Simulation summary

| Formula | Space group | experimental value | Method | Volume per atom [A^3/atom] |
|---|---|---|---|---|
| Mn20Co59 | I-4 | - | r²SCAN | 11.6 |
| KMgMnAs2 | I-4m2 | - | r²SCAN | 24.9 |
| LuOs2SiC | Cmcm | - | r²SCAN | 14.8 |
| Al3SbP2 | Cmc2_1 | - | r²SCAN+rVV10 | 22.9 |
| cubic thoria | - | volume 14.63 Å³/atom (diffraction) | r²SCAN | 14.7 |
| ordered Hg0.75Zn0.25F | P2_1/c | - | r²SCAN+rVV10 | 16.1 |
| lithium gallium oxide (LiGaO2) | Pnma | LiGaO2 (Pna21): volume 10.75 Å³/atom (diffraction) | r²SCAN+rVV10 | 8.5 |
| Sc2Sn3Br12 | P21/m | - | r²SCAN+rVV10 | 32.0 |
| Pb2NiF6 | P-3m1 | - | r²SCAN+U+rVV10 | 12.9 |
| Nb22S36F7 | Cm | - | r²SCAN+rVV10 | 22.8 |
| KNbSe2 | Cm | KNbSe2 (P63/mmc): volume 22.34 Å³/atom (diffraction) | r²SCAN+rVV10 | 23.6 |
| Na2Ca6Mn8Si15H3O42(BO3) | P1 | - | r²SCAN+U | 11.6 |